Computed values

| Crystal | Space group | Functional | Remark | Result | lab value |
|---|---|---|---|---|---|
| RbOs2O6 | Fd-3m | HSE06+D3 | - | volume 14.1 Å³ per atom | volume = 14.34 Å³/atom (2 K, diffraction) |
| MnSiO$_{3}$ | P2$_{1}$/c, No. 14 | r2SCAN+D3 | D3 may have made this false | volume 11.3 Å³ per atom | volume = 11.39 Å³/atom (diffraction) |
| cubic RbBH$_{4}$ | F$\bar{4}$3m, No. 216 | HSEsol | - | volume 13.5 Å³ per atom | - |
| C15 NbCr2 | Fd-3m | r²SCAN | - | lattice constant a 6.917 Å | a = 6.991 Å (C15) |
| AgAsSe2 | R-3m | r²SCAN | - | volume 21.4 Å³ per atom | volume = 22.54 Å³/atom (diffraction) |
| Ce3Pd3Bi4 | I-43d | rVV10 | - | energy of formation -0.76 eV per atom | - |
| cubic InP | F$\bar{4}$3m, No. 216 | revPBE | - | electronic permittivity 11.8 | electronic permittivity = 9.61 |
| V$_{6}$O$_{13}$ | C2/m, No. 12 | B3LYP | - | elastic constant C33 191 GPa; elastic constant C44 62.8 GPa; elastic constant C66 55.5 GPa | - |
| stibnite-type Bi$_{2}$S$_{3}$ | - | r²SCAN | - | elastic constant C33 58.1 GPa; elastic constant C44 29.2 GPa; elastic constant C66 2.1 GPa | - |
| cubic Laves phase GdFe$_{2}$ | - | BEEF-vdW | - | spin moment of Gd 7.41 μB; spin moment of Fe 2.35 μB | - |
| KFeO$_{2}$ | Pbca, No. 61 | vdW-DF3-opt2 | - | volume 15.2 Å³ per atom | volume = 15.55 Å³/atom (diffraction) |
| Bi4GeTe7 | P-3m1 | LDA | - | energy of formation -0.19 eV per atom | formation enthalpy = -231.7 kJ/mol (298 K, EMF) |